First-principles data

SCAN gives CsBa2SnS4Cl in P21/c an E_f of -1.83 eV per atom.
When FeOCl (Pmmn) is measured, a = 3.302, b = 3.78, c = 7.917 Å (diffraction, on the paper's own axes). vdW-DF-cx predicts that orthorhombic iron oxychloride in #59 has a unit-cell edge length a of 3.334 Å, a b of 3.659 Å and a c-axis lattice parameter of 7.940 Å.
As measured, ErPO4 (I41/amd) has a = 6.863, c = 6.007 Å (zircon). optB86b-vdW predicts that tetragonal erbium phosphate in #141 has a unit-cell edge length a of 6.849 Å and a c-axis lattice parameter of 6.001 Å.
As measured, YS (Fm-3m) has a C44 of 30 GPa. r²SCAN0 gives NaCl-type yttrium monosulfide a C33 of 245 GPa, a C44 of 22.6 GPa and a C66 of 22.6 GPa.
r²SCANh gives monoclinic BaGa2Ge2O8 in #14 a theoretical direct gap Eg^dir of 5.09 eV.
GGA-PBE gives rock-salt uranium monoxide a magnetization M of 0.94 μ_B/atom.
In the lab, ZrB12 (Fm-3m) shows a C11 of 443 GPa (low-temperature measurement) and a C12 of 129 GPa (low-temperature measurement). GGA-PBEsol predicts that ZrB12 in Fm-3m has an aggregate shear modulus of 208 GPa, an isotropic Young's modulus of 484 GPa, a Poisson's ratio (polycrystalline average) of 0.165, a C11 of 442 GPa, a C12 of 140 GPa and a C13 of 140 GPa.
Experiment gives MnB2 (P6/mmm) an ordered moment of 2.6 μB (for Mn, by neutron diffraction). r²SCAN+rVV10 gives AlB2-type MnB2 in P6/mmm a spin moment per Mn atom of 2.88 μ_B.
Measurements on Y (P63/mmc) find a = 3.65, c = 5.73 Å (hcp, 298 K). DFT-LDA gives hcp yttrium a unit-cell edge length a of 3.541 Å and a c-axis lattice parameter of 5.511 Å.
HSEsol gives monoclinic K3Cr2P3S12 in #14 (remark: it relaxed far from the starting structure) a spin moment per Cr atom of 2.78 μ_B.
As measured, Y3Ga5O12 (Ia-3d) has an optical gap of 5.5 eV (295 K, absorption onset). HISS predicts that yttrium gallium garnet (Y3Ga5O12) (r²SCAN-relaxed geometry) has a theoretical band gap of 6.36 eV.
r²SCANh predicts that LiOH in P4/nmm has a theoretical band gap of 5.79 eV.